Formula  Symmetry  Case  lab value  Theory  Remark  Result
B1 RbBr  -  at 2 GPa  RbBr (rock salt, Fm-3m) at ambient pressure: band gap 7.2 eV (mostly low-temperature values)  GW (G0W0 from PBE)  -  calculated band gap 6.94 eV
beta-NiAs₂  -  +1.6% biaxial strain in the (001) plane  unstrained NiAs2 (β, rammelsbergite, marcasite type, Pnnm): band gap 0.05 eV (ceramic, approximate thermal gap from 400-500 K data, sintered sample, resistivity versus temperature)  SCAN  -  calculated band gap 0.00 eV
In₃AlPSb₃  R3m, No. 160  -  -  PET-OMat-S (machine-learned potential)  -  lowest optical phonon at the zone centre (negative if imaginary) 34.40 cm⁻¹
CdZnSSe  Pmm2, No. 25  +2% biaxial strain in the (010) plane, other dimensions held  Cd0.5Zn0.5S0.5Se0.5 (wurtzite, P63mc): band gap 2.43 eV (film, 300 K, optical transmission)  PBEsol  -  calculated smallest direct gap 0.841 eV
TaWS₄  -  two-dimensional (2D) nanosheet, on the lattice of TaWSe4  -  PBE  -  work function 6.07 eV
NaLi₂CuTiSe₄  P4̄2m, No. 111  -  -  HSE06  -  calculated smallest direct gap 2.930 eV
WTaSi₄  Cmme, No. 67  -  -  PBEsol  -  density of states within about 0.4 eV of the Fermi level 0.231 states/eV per atom
SnSi₅Ge₆  Pm, No. 6  +0.8% uniaxial strain along [100]  -  GLLB-SC  -  hole mass (harmonic mean over directions) 0.141 m_e
Sc2YN3  C2/m  -  -  SevenNet-0 (machine-learned potential)  -  volume 12.7 Å³/atom
Sc₂InN₃  P4/mmm, No. 123  +3% uniaxial strain along [001]  -  PBEsol  -  energy relative to the unstrained cell 7.987 meV/atom; uniaxial stress, positive in tension 6.976 GPa
Mn2SSe  R-3m  +1.5% biaxial strain in the (0001) plane  -  PBEsol  -  strain normal to the (0001) plane -1.402 %
HfNi₂Si₂  I4/mmm, No. 139  +3% biaxial strain in the (100) plane, other dimensions held  -  RPBE  -  density of states within about 0.2 eV of the Fermi level 0.562 states/eV per atom
HgZn₅Te₆  Pm, No. 6  -  -  PBEsol  -  energy of formation -0.35 eV/atom
MgMnF₄  Cmmm, No. 65  on the lattice of MgCoF4  -  PBEsol  -  net moment 0.83 μB/atom
In₃BP₄  P4̄3m, No. 215  at 1 GPa  -  PET-MAD-S 1.6 (machine-learned potential)  -  volume 21.1 Å³/atom
HfZr₆TiN₈  P2/m, No. 10  +1.5% uniaxial strain along [010]  -  r2SCAN  -  density of states within about 0.4 eV of the Fermi level 0.335 states/eV per atom; energy relative to the unstrained cell 2.964 meV/atom; uniaxial stress, positive in tension 5.446 GPa
Pb₂FeTaO₆  P4/mmm, No. 123  +5.4% shear strain between [110] and [001]  -  HSE06  not the ground state  net moment 0.50 μB/atom
CoNiO2  P2/m  -1% biaxial strain in the (010) plane  -  PBE  doubtful: the run may have ended in a false, metastable or unconverged electronic or spin state  density of states within about 0.4 eV of the Fermi level 0.849 states/eV per atom; largest spin moment on one atom 2.402 μB; energy relative to the unstrained cell 1.806 meV/atom
Mo₃ReS₈  P6̄m2, No. 187  at 0.5 GPa  -  PBE  -  density of states within about 0.4 eV of the Fermi level 0.255 states/eV per atom
Rb₂LiNi₃F₁₂  C2/m, No. 12  -  -  PBE+U  -  volume 14.2 Å³/atom
AlYIn₂O₆  P3m1, No. 156  at 9 GPa  -  HSE06@PBE  -  calculated band gap 3.38 eV
Co₅BiO₁₂  C2/m, No. 12  -  -  LDA  -  net moment 0.17 μB/atom
HfVO₄  Pmc2₁, No. 26  -  -  SevenNet-0 (machine-learned potential)  -  shear modulus (Hill average) 17.65 GPa; Young's modulus (Hill average) 48.28 GPa; Poisson's ratio (Hill average) 0.367; longitudinal speed of sound in a polycrystal 4.419 km/s; transverse speed of sound in a polycrystal 2.023 km/s; elastic Debye temperature 255.2 K
InGaSe₂  -  two-dimensional (2D) nanosheet, on the lattice of InGaS2  -  r2SCAN  -  mean distance to the nearest neighbour 2.519 Å; height between the outermost atoms 5.227 Å; mean distance from the Se site to its 3 nearest neighbours 2.519 Å